Calculated properties

Q: What does r2SCAN+D3(BJ) give for I-site Br (3-fold site) in Bi6I12PbPt (space group R-3) (1 in 24)?
A: The calculated widest gap in the density of states around EF is 1.426 eV and the calculated gap between the highest occupied and lowest unoccupied levels is 1.426 eV.

Task: estimate the DSH result for Cu3PS4 (copper(I) tetrathiophosphate) (space group Pmn21).
Answer: calculated widest gap in the density of states around EF 2.554 eV and calculated gap between the highest occupied and lowest unoccupied levels 2.554 eV

Q: What does HSE06+D3(BJ) give for Se-site P (site 3 of 4) in ordered GaTe0.375Se0.5S0.125 (space group P1) (1 in 8)?
A: The calculated widest gap in the density of states around EF is 0.874 eV and the calculated gap between the highest occupied and lowest unoccupied levels is 0.000 eV.

Q: What does B3PW91 give for As4Ga5InP2 (space group Cm)?
A: The calculated widest gap in the density of states around EF is 1.817 eV and the calculated gap between the highest occupied and lowest unoccupied levels is 1.817 eV.

Q: What does MS1 give for a neutral O interstitial in Sn2SrTe3 (space group P-3m1) (24-atom cell)?
A: The calculated widest gap in the density of states around EF is 0.602 eV and the calculated gap between the highest occupied and lowest unoccupied levels is 0.602 eV.

Task: estimate the HSE06 result for CdGa6N2P5 (space group C2) (middle pair).
Answer: calculated widest gap in the density of states around EF 0.223 eV and calculated gap between the highest occupied and lowest unoccupied levels 0.000 eV

Task: estimate the HSE06 result for Mg-site In in Ag2MgSnTe4 (space group I-42m) (1 in 5).
Answer: calculated widest gap in the density of states around EF 0.592 eV and calculated gap between the highest occupied and lowest unoccupied levels 0.000 eV

Q: What does DD-r2SCANH give for Ga substituting for B in KBPO4F (space group Cc) (1 in 6)?
A: The calculated widest gap in the density of states around EF is 10.42 eV and the calculated gap between the highest occupied and lowest unoccupied levels is 10.42 eV.

Task: estimate the HSE06 result for a neutral Te monovacancy (site 2 of 6) in Cd5HgTe6 (space group P1) (24-atom cell).
Answer: calculated widest gap in the density of states around EF 1.593 eV and calculated gap between the highest occupied and lowest unoccupied levels 1.593 eV

Task: estimate the HSE06 result for altaite (lead monotelluride).
Answer: calculated widest gap in the density of states around EF 1.149 eV and calculated gap between the highest occupied and lowest unoccupied levels 1.149 eV
As measured, PbTe (Fm-3m) has a band gap of 0.19 eV (rock salt, 4 K, earlier experiment).

Task: estimate the r²SCAN result for Ba-site Cs (10-fold site) in Ba4Br6O (space group P63mc) (1 in 16).
Answer: calculated widest gap in the density of states around EF 4.364 eV and calculated gap between the highest occupied and lowest unoccupied levels 0.500 eV

Q: What does HSE06 give for a neutral F interstitial in MgO6V2Zr (space group R3) (40-atom cell) (remark: doubtful: the result may owe much to the strain of another method's geometry)?
A: The calculated widest gap in the density of states around EF is 1.021 eV and the calculated gap between the highest occupied and lowest unoccupied levels is 0.691 eV.